First-principles data

Al₅Cu₄Ru in P4/mmm by WC (remark: doubtful: it includes the strain energy of another functional's geometry) → formation energy -0.3 eV/atom
Hg₂Mg₂S₃Se in Pmm2 by DFT-PBEsol → hole mass (harmonic mean over directions) 0.312 m_e, shear modulus (Hill average) 15.89 GPa, Young's modulus (Hill average) 43.52 GPa, Poisson's ratio (Hill average) 0.370, longitudinal speed of sound in a polycrystal 3.828 km/s
anti-ThCr2Si2-type BiLa₂O₂, +1.6% biaxial strain in the (001) plane by DFT-r2SCAN → lattice constant a 4.143 Å, lattice constant c 14.07 Å, density 7.134 g/cm³, mean distance to the nearest neighbour 2.658 Å, shortest distance from La to its first shell of neighbours 2.386 Å, longest distance from La to its first shell of neighbours 2.386 Å; vs experimental value: unstrained BiLa2O2 (I4/mmm): a = 4.084 Å (powder)
α-PtTi, +1.12% shear strain between [100] and [010] by DFT-r2SCAN → density of states within about 0.2 eV of the Fermi level 0.865 states/eV per atom, mean Fermi velocity 3.686 10⁵ m/s, energy relative to the unstrained cell 0.441 meV/atom, shear stress 0.806 GPa
CrO₄Sr in I4₁/amd by DFT-r2SCAN (remark: doubtful) → hole mass (harmonic mean over directions) 5.042 m_e
Al₃AsBP₃ in Pmm2 by mBJ → hole mass (harmonic mean over directions) 0.389 m_e
Ag₃Pt₂Y in Imm2 by HISS → volume 19 Å³/atom
HgNZr₂ in Cmcm by DFT-PBEsol (remark: without LO-TO splitting) → highest zone-center phonon frequency 545 cm-1